At the linear response in PBEsol level, Ga3CuLa (space group #107) shows an electron-phonon coupling λ of 0.36.
At the linear response in PBEsol level, LaN2 (space group #15) shows an electron-phonon coupling λ of 0.43.
According to linear response in PBEsol, GaLuI (space group #164) has an electron-phonon coupling λ of 0.20.
According to linear response in PBEsol, Ti3TlC (space group Pm-3m) has an electron-phonon coupling λ of 0.31.
At the linear response in PBEsol level, Pb3In4Na (space group #187) shows an electron-phonon coupling λ of 1.24.
At the linear response in PBEsol level, CsCl-type HgLi shows an electron-phonon coupling λ of 0.55.
According to linear response in r2SCAN, Nb4CuSi (space group P4/mcc) has an electron-phonon coupling λ of 0.66.
According to linear response in PBEsol, CuTe2 (space group Pnnm) has an electron-phonon coupling λ of 0.62. As measured, CuTe2 (Pa-3) has an electron–phonon coupling constant of 0.5 (by McMillan's formula, from Tc and the Debye temperature).
According to linear response in r2SCAN, RuTc2C (space group #187) has an electron-phonon coupling λ of 0.43.
At the linear response in PBEsol level, Ti2O3F (space group #123) shows an electron-phonon coupling λ of 0.32.
At the linear response in PBEsol level, Al3Pd2Y (space group #191) shows an electron-phonon coupling λ of 0.42.
At the linear response in PBEsol level, Sn3Ca (space group #221) shows an electron-phonon coupling λ of 0.38.